Computed values

| Formula | Symmetry | System | Method | Remark | Result | measured |
|---|---|---|---|---|---|---|
| LiAlTe$_{2}$ | I4/mcm | - | evGW@r2SCAN | - | calculated band gap 2.27 eV | - |
| Sr$_{8}$Co$_{3}$Ru | Pm-3m | - | PBEsol | - | density 4.376 g/cm³; mean distance to the nearest neighbour 3.093 Å; lattice constant a 7.189 Å; mean distance from the Co site to its 8 nearest neighbours 3.123 Å | - |
| Ca2AlF8 | C2/m | +3% shear strain between [100] and [010] | r²SCAN | without LO-TO splitting | top optical phonon 617 cm-1 | - |
| Sc$_{3}$Pt$_{2}$Mg | P4/mmm | - | HSE06 | - | bulk modulus 86 GPa | - |
| YCuAu$_{4}$ | R3m | - | PBEsol | - | volume 17.7 Å³/atom | - |
| Rb$_{2}$SnTeO$_{6}$ | R3 | - | SevenNet-l3i5 (machine-learned potential) | - | shear modulus (Hill average) 26.17 GPa; Young's modulus (Hill average) 66.73 GPa; elastic constant C11 139.2 GPa; elastic constant C12 65.51 GPa; elastic constant C13 17.19 GPa; elastic constant C33 48.75 GPa | - |
| RbKNaAs | P63mc | on the lattice of RbKNaSb | PET-OMAD-S (machine-learned potential) | - | lowest optical phonon at the zone centre (negative if imaginary) 40.83 cm⁻¹ | - |
| RuIn3 | P42/mnm | +2.4% biaxial strain in the (110) plane | HSE06 | - | calculated band gap 0.48 eV | - |
| WNb$_{2}$ | P-1 | - | MACE-MPA-0 (machine-learned potential) | - | volume 17.4 Å³/atom | - |
| Ga$_{3}$PAsSb | Imm2 | - | MS0 | - | energy of formation -0.26 eV/atom | - |
| ordered HfRhAs$_{0.5}$P$_{0.5}$ | P-4m2 | - | PBEsol | doubtful | static permittivity 22.0 | - |
| Mn5Ge | P-3m1 | - | PET-OMat-S (machine-learned potential) | without LO-TO splitting | top optical phonon 281 cm-1 | - |
| Rb$_{2}$HfBr$_{4}$I$_{2}$ | C2/m | ε_[010] = +2.4%, uniaxial | PBEsol | - | energy relative to the unstrained cell 0.898 meV/atom; uniaxial stress, positive in tension 0.310 GPa | - |
| Pt$_{3}$Pd$_{3}$Ge$_{2}$Si | P-6 | - | MS-PBEl | doubtful: it includes the strain energy of another functional's geometry | energy of formation -0.61 eV/atom | - |
| Zr$_{2}$CO | R3m | same cell size and shape as Ti$_{2}$CO | PBEsol | - | density of states within about 0.2 eV of the Fermi level 0.151 states/eV per atom; mean Fermi velocity 5.566 10⁵ m/s; Drude plasma energy (mean over directions) 3.755 eV; Drude plasma energy (in the basal plane) 4.059 eV; Drude plasma energy (along c) 3.058 eV; resistivity times mean free path, ρλ (mean over directions) 21.15 10⁻¹⁶ Ω m² | - |
| HfPt3S6Se2 | P3m1 | - | optPBE-vdW | - | mean electron mass 0.65 m_e | - |
| Na$_{2}$LaBiSe$_{4}$ | P2/m | - | r²SCAN | - | volume 27.8 Å³/atom | - |
| SrSiO$_{3}$ | R-3 | - | HSE06 | - | volume 11.6 Å³/atom | SrSiO3 (C2/c): volume 14.92 Å³/atom (293 K, diffraction) |
| Mg2Sn2SSe3 | Pmm2 | - | MS2 | - | calculated smallest direct gap 0.947 eV | - |
| YAgSi | P6$_{3}$mc | same cell size and shape as YAgGe | PBEsol | - | mean distance to the nearest neighbour 2.733 Å; mean distance from the Si site to its 10 nearest neighbours 2.972 Å | - |
| MoMnFeAl | P4mm | - | HSEsol | - | calculated band gap 0.00 eV | - |
| ordered Ga$_{0.5}$Al$_{0.5}$As$_{0.5}$Sb$_{0.5}$ | Pmm2 | biaxially strained by -1.6% in the (001) plane | SG4 | doubtful: the gap is so narrow that the bands may be crossed or inverted | calculated smallest direct gap 0.270 eV | - |
| Nb$_{3}$Cu$_{2}$ | I4/mmm | P = 4 GPa | r2SCAN+rVV10 | - | density of states within about 0.2 eV of the Fermi level 0.577 states/eV per atom | - |
| VP2 | P6/mmm | - | r2SCAN+SOC | - | density of states within about 0.2 eV of the Fermi level 0.816 states/eV per atom | - |
| Ac2O3 | P-3m1 | at 16 GPa | PBEsol | - | lowest optical phonon at the zone centre (negative if imaginary) 96.35 cm⁻¹ | - |
| KLuO$_{2}$ | R-3m | - | PBEsol | - | lowest optical phonon at the zone centre (negative if imaginary) 103.6 cm⁻¹; mean electronic relative permittivity 3.738; long-wavelength refractive index (mean over directions) 1.933; birefringence (extraordinary less ordinary index) -0.161 | - |
| K$_{5}$AuO$_{2}$S | P4/mmm | - | PBEsol | doubtful | hole mass (harmonic mean over directions) 2.143 m_e | - |
| La$_{2}$NiGa$_{3}$ | Pmm2 | - | r2SCAN+rVV10 | - | volume 22.3 Å³/atom | - |
| HfTiMoPd | F-43m | - | AM05 | - | energy of formation -0.39 eV/atom | - |
| ordered In$_{0.5}$Al$_{0.25}$Ga$_{0.25}$Se | I-42m | - | r²SCAN | - | density of states within about 0.2 eV of the Fermi level 0.080 states/eV per atom | - |
| Cs$_{2}$SnF$_{6}$ | P-3m1 | - | r²SCAN | - | volume 19.3 Å³/atom | - |
| NbPd2Cu | P4/mmm | - | MGGAC | - | density of states within about 0.2 eV of the Fermi level 1.775 states/eV per atom; mean Fermi velocity 2.098 10⁵ m/s | - |